Calculated properties

Mg2AlNbO6 (Fm-3m); PBEsol (remark: doubtful); harmonic average of the effective mass of holes over crystal directions: 1.408 m_e
BBiS<sub>4</sub>Sr (C2/m, #12); PBEsol; harmonic average of the effective mass of holes over crystal directions: 0.579 m_e; highest Γ-point phonon frequency of the simulation cell: 893.3 cm^-1
CsIO<sub>4</sub> (F-43m, #216); r2SCAN-L (remark: doubtful); harmonic average of the effective mass of holes over crystal directions: 2.977 m_e
GaO<sub>2</sub>PS<sub>2</sub> (P1, #1); MS2; harmonic average of the effective mass of holes over crystal directions: 1.327 m_e
ordered Ga<sub>0.4</sub>Al<sub>0.6</sub>As (Cm, #8); r2SCAN+D4; harmonic average of the effective mass of holes over crystal directions: 0.216 m_e
CdMg<sub>2</sub>Se<sub>4</sub>Zn (I-42m, #121); PBEsol; harmonic average of the effective mass of holes over crystal directions: 0.334 m_e; isotropic shear modulus μ (Hill approximation): 17.50 GPa; polycrystalline Young's modulus (Hill): 47.24 GPa; elastic modulus C<sub>11</sub>: 66.75 GPa; elastic modulus C<sub>12</sub>: 46.15 GPa
In<sub>2</sub>S<sub>5</sub>Sn (P1, #1); mBJ; harmonic average of the effective mass of holes over crystal directions: 1.444 m_e
BrH<sub>4</sub>ILi<sub>2</sub>O<sub>2</sub> (Pmm2, #25); r2SCAN+D3(BJ); harmonic average of the effective mass of holes over crystal directions: 0.786 m_e
Ba<sub>4</sub>O<sub>8</sub>SiSn (Pm, #6); optB86b-vdW (remark: doubtful); harmonic average of the effective mass of holes over crystal directions: 4.899 m_e
Ga4AlAs2Sb3 (Cm); r2SCAN; harmonic average of the effective mass of holes over crystal directions: 0.108 m_e
AcKSe<sub>4</sub>Sn<sub>2</sub> (I4/mmm, #139); TASK; harmonic average of the effective mass of holes over crystal directions: 0.105 m_e
GeHg<sub>2</sub>Te<sub>4</sub> (I-4, #82); r2SCAN+SOC (remark: doubtful: the gap is so narrow that the bands may be inverted); harmonic average of the effective mass of holes over crystal directions: 0.071 m_e [measured: hole mass 0.21 m_e (polycrystal, 323 K, density-of-states mass from Seebeck and Hall data)]
S<sub>5</sub>SeTeZn<sub>7</sub> (Cm, #8); PBEsol+D3(BJ); harmonic average of the effective mass of holes over crystal directions: 0.375 m_e
Ba4AsTe2I (I4/mmm); TPSS; harmonic average of the effective mass of holes over crystal directions: 0.535 m_e
I<sub>4</sub>MgRb<sub>2</sub> (I4/mmm, #139); TASK; harmonic average of the effective mass of holes over crystal directions: 1.730 m_e
CdSb<sub>2</sub> (P4<sub>3</sub>2<sub>1</sub>2, #96); r2SCAN; harmonic average of the effective mass of holes over crystal directions: 0.403 m_e
HgPbSe<sub>2</sub> (P3m1, #156); r2SCAN (remark: doubtful); harmonic average of the effective mass of holes over crystal directions: 0.646 m_e
Mg<sub>3</sub>Se<sub>2</sub>Te (I-4m2, #119); LDA+SOC; harmonic average of the effective mass of holes over crystal directions: 0.433 m_e
BaRb<sub>2</sub>Se<sub>4</sub>Th (P2/m, #10); PBEsol (remark: doubtful); harmonic average of the effective mass of holes over crystal directions: 0.873 m_e
AlIn<sub>2</sub>N<sub>4</sub>Sc (Cmmm, #65); revTPSS (remark: doubtful); harmonic average of the effective mass of holes over crystal directions: 0.445 m_e
BaH<sub>6</sub>Pd (R-3m, #166); PBEsol+SOC; harmonic average of the effective mass of holes over crystal directions: 0.465 m_e; isotropic shear modulus μ (Hill approximation): 19.24 GPa; polycrystalline Young's modulus (Hill): 48.35 GPa; elastic modulus C<sub>11</sub>: 64.79 GPa; elastic modulus C<sub>12</sub>: 16.80 GPa
Ba<sub>2</sub>GaNbO<sub>6</sub> (Fm-3m, #225); PBEsol (remark: doubtful); harmonic average of the effective mass of holes over crystal directions: 1.278 m_e
Br<sub>6</sub>CdTi (R-3, #148); r2SCAN+rVV10; harmonic average of the effective mass of holes over crystal directions: 0.917 m_e
MgO<sub>6</sub>Sr<sub>5</sub> (C2/m, #12); PBEsol (remark: doubtful); harmonic average of the effective mass of holes over crystal directions: 0.841 m_e